Computed values

Cu₃BaLi₄F₁₂ (space group Im3̄) was studied in r2SCAN, where its Cu local moment equals 0.76 Bohr magnetons and its F local moment equals 0.06 Bohr magnetons. Ni₂RbF₆ (space group Fd3̄m) was studied in r²SCAN+U, where its Ni local moment equals 1.44 Bohr magnetons. U₃Li₃S₈ (space group R3̄m) was studied in r2SCAN, where its U local moment equals 1.69 Bohr magnetons. Pt₄Mg (space group I4/m) was studied in r2SCAN, where its Pt local moment equals 0.12 Bohr magnetons. Np₂CeCa₃P₆ (space group C2/m) was studied in r2SCAN, where its Ce local moment equals -0.04 Bohr magnetons and its Np local moment equals 3.18 Bohr magnetons. RaTc2P2 (space group I4/mmm) was studied in r2SCAN, where its Tc local moment equals 0.28 Bohr magnetons. Within r²SCAN+rVV10, BiU (space group R3̄m) is found to have a U local moment of 2.71 Bohr magnetons and a Bi local moment of -0.10 Bohr magnetons. Experiment gives BiU (Fm-3m) an ordered moment of 3 μB (for U). Within r2SCAN, MoFe14Si (space group Cmmm) is found to have a Mo local moment of -0.59 Bohr magnetons and a Si local moment of -0.10 Bohr magnetons. Within r²SCAN+rVV10, C₂₀H₃₂CoN₁₀O₈ (space group P1̄) is found to have a Co local moment of 2.58 Bohr magnetons. Within r2SCAN, CuCa₃Sr (space group Pm3̄m) is found to have a Sr local moment of 0.10 Bohr magnetons and a Cu local moment of -0.03 Bohr magnetons. Within r2SCAN, Mo2FeNi (space group P4/mmm) is found to have a Mo local moment of -0.25 Bohr magnetons, a Fe local moment of 2.38 Bohr magnetons and a Ni local moment of -0.33 Bohr magnetons. Within r²SCAN+U, Ba3UZr2O9 (space group P-3m1) is found to have a U local moment of 1.63 Bohr magnetons. Within r²SCAN+U, RuCoSrO₅ (space group C2/c) is found to have a Co local moment of 2.71 Bohr magnetons and a Ru local moment of -1.45 Bohr magnetons. Within r²SCAN+rVV10, C₂₄H₂₆CuO₄ (space group P1̄) is found to have a Cu local moment of 0.64 Bohr magnetons. Ni₂GdO₄ (space group Fd3̄m) was studied in r²SCAN+U, where its Gd local moment equals 6.80 Bohr magnetons, its Ni local moment equals 1.49 Bohr magnetons and its O local moment equals -0.05 Bohr magnetons. Within r2SCAN, PdCu₅Y₂Ba₄O₁₄ (space group Fmmm) is found to have a Pd local moment of 0.23 Bohr magnetons. Within r2SCAN, D019 Mn₃Ge is found to have a Ge local moment of -0.07 Bohr magnetons. A15 AuNb₃ was studied in r2SCAN, where its Nb local moment equals 0.14 Bohr magnetons and its Au local moment equals 0.04 Bohr magnetons. Ni₁₀MgCa (space group Pmmm) was studied in r2SCAN, where its Ca local moment equals -0.05 Bohr magnetons. CoPdSb6 (space group C2/m) was studied in r²SCAN+rVV10, where its Co local moment equals 0.32 Bohr magnetons and its Pd local moment equals 0.03 Bohr magnetons. Nb₂La₂O₅Se₂ (space group I4/mmm) was studied in r2SCAN, where its Nb local moment equals 0.30 Bohr magnetons. Within r²SCAN+U, RbVF₄·2H₂O (space group C2/c) is found to have a V local moment of 1.52 Bohr magnetons. Within r²SCAN+rVV10, La₃CTe (space group P2₁/m) is found to have a C local moment of -0.04 Bohr magnetons. Within r2SCAN, TaFePd14 (space group P4/mmm) is found to have a Ta local moment of -0.08 Bohr magnetons and a Fe local moment of 3.58 Bohr magnetons. Within r²SCAN+rVV10, VBi₄Te₇ (space group P3̄m1) is found to have a V local moment of 2.71 Bohr magnetons. Ga₂Pt₅Ni (space group Pbam) was studied in r2SCAN, where its Ni local moment equals 0.91 Bohr magnetons. CrMoW₂ (space group P4/mmm) was studied in r2SCAN, where its W local moment equals -0.05 Bohr magnetons, its Mo local moment equals 0.05 Bohr magnetons and its Cr local moment equals 0.16 Bohr magnetons. Within r2SCAN, RhNi₄La (space group Cmmm) is found to have a La local moment of -0.08 Bohr magnetons and a Rh local moment of 0.36 Bohr magnetons. Within r2SCAN, PuCuSrS₃ (space group Cmcm) is found to have a Pu local moment of 4.73 Bohr magnetons. C₁₀H₁₈CuN₆S₂ (space group P1̄) was studied in r²SCAN+rVV10, where its Cu local moment equals 0.50 Bohr magnetons. Within r²SCAN+U, CuV₂P₃O₁₂ (space group C2) is found to have a Cu local moment of -0.47 Bohr magnetons. Within r2SCAN, Eu₂CaTeO₆ (space group R3̄) is found to have a Eu local moment of 6.73 Bohr magnetons.